Computed values

Compound	Symmetry	System	Method	Result	experiment
tetragonal PtZnC4N4	P4_2/mcm, No. 132	P = 3 GPa	PBEsol	calculated smallest valence-to-conduction band gap at the same k-point 3.754 eV	-
pyrite-type SnO2	Pa-3	-	AM05	calculated smallest valence-to-conduction band gap at the same k-point 0.854 eV	SnO2 (P42/mnm): band gap 3.54 eV
rhombohedral CaSbO3	R-3, No. 148	+3% [11-20]/[0001] shear strain	PBE0	calculated smallest valence-to-conduction band gap at the same k-point 3.731 eV; median photon energy of the optical transitions 8.451 eV	-
monoclinic Rb2Te5	C2/m, No. 12	-	MS1	calculated smallest valence-to-conduction band gap at the same k-point 0.722 eV	-
anticotunnite lithium oxide	-	biaxial ε∥ = -1.5%, (100) plane	HSE06	calculated smallest valence-to-conduction band gap at the same k-point 7.884 eV; direction-averaged hole mass mh (harmonic mean) 1.425 m_e; ΔE vs. the undeformed cell 2.541 meV per atom; half-trace of the in-plane stress tensor (compression negative) -2.978 GPa	-
rhombohedral Al3Ga4P6As	R3m, No. 160	-	HSE06	calculated smallest valence-to-conduction band gap at the same k-point 2.282 eV	-
monoclinic SrN6	P2_1/m, No. 11	under uniaxial strain of +1% in the [100] direction	PBEsol	calculated smallest valence-to-conduction band gap at the same k-point 3.853 eV	-
tetragonal Ba2Al2O5	P4/mmm, No. 123	-	PBEsol	calculated smallest valence-to-conduction band gap at the same k-point 1.071 eV	-
cubic Ba2FeH6	Fm-3m, No. 225	-	HSE06	calculated smallest valence-to-conduction band gap at the same k-point 3.601 eV; median photon energy of the optical transitions 8.451 eV	-
Cs5CuAs2	R-3m	-	LDA	calculated smallest valence-to-conduction band gap at the same k-point 0.977 eV	-
rhombohedral tin disulfide	R-3m, No. 166	under uniaxial strain of +2.4% in the [1-100] direction	LDA (VWN)	calculated smallest valence-to-conduction band gap at the same k-point 1.179 eV	unstrained SnS2 (P-3m1): smallest direct gap 2.88 eV (optical measurement)
orthorhombic Rb2SiSb2	Ibam, No. 72	biaxial ε∥ = +1%, (010) plane	LDA	calculated smallest valence-to-conduction band gap at the same k-point 0.775 eV	-